Simulation summary

Task: estimate the r²SCAN result for orthorhombic ordered Zr₀.₅Ti₁.₅Ge (Fmm2, #42) (+2.4% uniaxial strain along [100], other dimensions held).
Answer: density of states within about 0.2 eV of the Fermi level 0.565 states/eV per atom, energy relative to the unstrained cell 7.286 meV/atom and uniaxial stress, positive in tension 5.562 GPa

Q: What does vdW-DF2 give for tetragonal Co₂CuIn₂ (I4/mmm, #139) (+2.4% uniaxial strain along [100], other dimensions held)?
A: The density of states within about 0.2 eV of the Fermi level is 0.934 states/eV per atom, the spin polarisation near the Fermi level is -62.30 % and the largest spin moment on one atom is 1.412 μB.

Task: estimate the GGA-PBEsol result for Sr2Fe2OSe2F2 (I4/mmm) (spins ferromagnetic).
Answer: density of states within about 0.2 eV of the Fermi level 0.480 states/eV per atom, spin polarisation near the Fermi level -34.54 % and largest spin moment on one atom 3.263 μB

Q: What does GGA-PBEsol give for monoclinic HfPt₃Si₄ (Pm, #6) (on the lattice of HfNi3Si4)?
A: The density of states within about 0.2 eV of the Fermi level is 0.270 states/eV per atom.

Q: What does LAK give for Cu7Cd (Fm-3m) (at 20 GPa)?
A: The density of states within about 0.2 eV of the Fermi level is 0.277 states/eV per atom.

Q: What does DFT-LDA give for tetragonal YC2 (I4/mmm) (+3.6% shear strain between [100] and [001])?
A: The density of states within about 0.2 eV of the Fermi level is 0.260 states/eV per atom and the mean Fermi velocity is 9.204 10⁵ m/s.

Q: What does HSE give for Fe2CoAlC (P4/mmm) (at 6 GPa)?
A: The density of states within about 0.2 eV of the Fermi level is 0.235 states/eV per atom, the spin polarisation near the Fermi level is -26.60 % and the largest spin moment on one atom is 2.329 μB.

Q: What does HSE give for Ag4Au5Pd (P2/m)?
A: The density of states within about 0.2 eV of the Fermi level is 0.228 states/eV per atom.

Q: What does HISS give for Zn8AlGa (C2/m) (-0.5% biaxial strain in the (001) plane)?
A: The density of states within about 0.2 eV of the Fermi level is 0.233 states/eV per atom, the energy relative to the unstrained cell is 0.298 meV/atom and the mean in-plane stress, positive in tension is -0.744 GPa.

Q: What does r²SCAN give for tetragonal CeSF (cerium fluorosulfide) (P4/nmm, #129) (remark: doubtful: the average over energy may be far from the value at the Fermi level itself, and can even change the other way)?
A: The density of states within about 0.2 eV of the Fermi level is 1.564 states/eV per atom.

Q: What does PBEsol+SOC give for orthorhombic Ni₂Co₅Cu (Cmmm, #65)?
A: The density of states within about 0.2 eV of the Fermi level is 1.104 states/eV per atom, the largest spin moment on one atom is 1.630 μB and the largest orbital moment on one atom, in size is 0.078 μB.

Task: estimate the r²SCAN result for orthorhombic Ca₄AgSnN₂ (Amm2, #38).
Answer: density of states within about 0.2 eV of the Fermi level 0.242 states/eV per atom

Task: estimate the GGA-PBEsol result for cubic Mo₆RhPd (Pm3̄, #200).
Answer: density of states within about 0.2 eV of the Fermi level 1.155 states/eV per atom, shear modulus (Hill average) 90.05 GPa, Young's modulus (Hill average) 243.7 GPa, elastic constant C11 504.2 GPa, elastic constant C12 163.5 GPa and elastic constant C44 57.05 GPa

Q: What does TASK give for Mo4WAl (C2/m)?
A: The density of states within about 0.2 eV of the Fermi level is 0.490 states/eV per atom.

Q: What does DFT-LDA give for trigonal BaScCoO₆ (P312, #149) (on the lattice of BaScIrO6)?
A: The density of states within about 0.2 eV of the Fermi level is 0.661 states/eV per atom, the spin polarisation near the Fermi level is -99.77 % and the largest spin moment on one atom is 1.474 μB.

Q: What does GGA-PBEsol give for tetragonal Ca₂VO₄ (I4/mmm, #139)?
A: The density of states within about 0.2 eV of the Fermi level is 0.309 states/eV per atom, the spin polarisation near the Fermi level is 81.30 % and the largest spin moment on one atom is 0.567 μB.

Q: What does HSE12s give for L10 NiFe (P4/mmm, #123) (+2.25% shear strain between [001] and [110])?
A: The density of states within about 0.2 eV of the Fermi level is 0.406 states/eV per atom, the spin polarisation near the Fermi level is -49.97 % and the largest spin moment on one atom is 3.408 μB.
In experiments on unstrained NiFe (alloy, Fm-3m), the ordered moment is 2.6 μB (for Fe, neutron diffuse scattering).

Q: What does optB88-vdW give for orthorhombic ordered Zr₁.₅Ti₀.₅NbGe₂ (Amm2, #38) (+6.75% shear strain between [001] and [010])?
A: The density of states within about 0.2 eV of the Fermi level is 0.506 states/eV per atom.

Task: estimate the GGA-PBEsol result for SrMoO3 (Imma) (+6.75% shear strain between [100] and [001]).
Answer: density of states within about 0.2 eV of the Fermi level 0.406 states/eV per atom, energy relative to the unstrained cell 19.20 meV/atom and shear stress 7.189 GPa

Task: estimate the DFT-LDA result for tetragonal Ge₅MoRh₄ (P4/mmm, #123).
Answer: density of states within about 0.2 eV of the Fermi level 0.648 states/eV per atom

Task: estimate the HSE result for tetragonal ordered Sn₀.₇₅Ge₀.₂₅ (I4̄2d, #122).
Answer: density of states within about 0.2 eV of the Fermi level 0.409 states/eV per atom

Task: estimate the GAM result for trigonal VNb₃C₂N₂ (P3m1, #156).
Answer: density of states within about 0.2 eV of the Fermi level 0.630 states/eV per atom

Q: What does TASK give for tetragonal Ni₂AuIn (P4/mmm, #123) (+0.75% biaxial strain in the (100) plane)?
A: The density of states within about 0.2 eV of the Fermi level is 0.269 states/eV per atom and the mean Fermi velocity is 4.436 10⁵ m/s.

Q: What does r²SCAN give for tetragonal Co₂B (dicobalt boride) (I4/mcm, #140) (+1% uniaxial strain along [110])?
A: The density of states within about 0.2 eV of the Fermi level is 0.591 states/eV per atom, the spin polarisation near the Fermi level is -66.32 % and the largest spin moment on one atom is 1.473 μB.
As measured, unstrained Co2B (tetragonal CuAl2-type, I4/mcm) has an ordered moment of 0.8 μB (for Co).

Q: What does LDA (VWN) give for tetragonal NbS (niobium monosulfide) (I4₁md, #109)?
A: The density of states within about 0.2 eV of the Fermi level is 0.578 states/eV per atom and the mean Fermi velocity is 4.521 10⁵ m/s.

Task: estimate the DFT-LDA result for orthorhombic Ti₃SiB (Cmcm, #63).
Answer: density of states within about 0.2 eV of the Fermi level 0.707 states/eV per atom

Task: estimate the DFT-LDA result for trigonal TiMoS₂Se₂ (P3m1, #156).
Answer: density of states within about 0.2 eV of the Fermi level 0.286 states/eV per atom

Q: What does HSE give for hexagonal LaNiSb (P6₃/mmc, #194)?
A: The density of states within about 0.2 eV of the Fermi level is 0.216 states/eV per atom.

Task: estimate the optPBE-vdW result for monoclinic Mn₄CoGa (C2/m, #12) (remark: doubtful).
Answer: density of states within about 0.2 eV of the Fermi level 0.880 states/eV per atom, spin polarisation near the Fermi level -7.01 % and largest spin moment on one atom 2.040 μB

Task: estimate the r²SCAN+SOC result for delafossite PdCoO₂ (-2% uniaxial strain along [0001]).
Answer: density of states within about 0.2 eV of the Fermi level 0.115 states/eV per atom

Task: estimate the N12 result for cubic YSi₂ (yttrium disilicide) (Fm3̄m, #225).
Answer: density of states within about 0.2 eV of the Fermi level 0.523 states/eV per atom, mean Fermi velocity 7.716 10⁵ m/s and energy relative to the I41/amd structure 995.6 meV/atom

Q: What does WC give for tetragonal Sc₂ZrIn (P4/mmm, #123)?
A: The density of states within about 0.2 eV of the Fermi level is 0.967 states/eV per atom, the mean Fermi velocity is 2.943 10⁵ m/s, the shear modulus (Hill average) is 42.23 GPa, the Young's modulus (Hill average) is 107.1 GPa, the elastic constant C11 is 130.8 GPa and the elastic constant C12 is 32.78 GPa.